First-principles data

Q: What does PBEsol give for TaC2 (P6/mmm)?
A: The atomic volume is 8.9 Å³/atom.

Q: What does PBEsol give for CoWAs₂ (P6₃/mmc)?
A: The atomic volume is 14.6 Å³/atom.

Task: estimate the SevenNet-l3i5 (machine-learned potential) result for LaYAg₃Zn (Cm) (-1% biaxial strain in the (100) plane).
Answer: atomic volume 23.0 Å³/atom

When C7H7NO2S4 (P21/c) is measured, the volume is 11.97 Å³/atom (100 K, diffraction).
Task: estimate the rVV10 result for C₇H₇NO₂S₄ (P2₁/c).
Answer: atomic volume 12.0 Å³/atom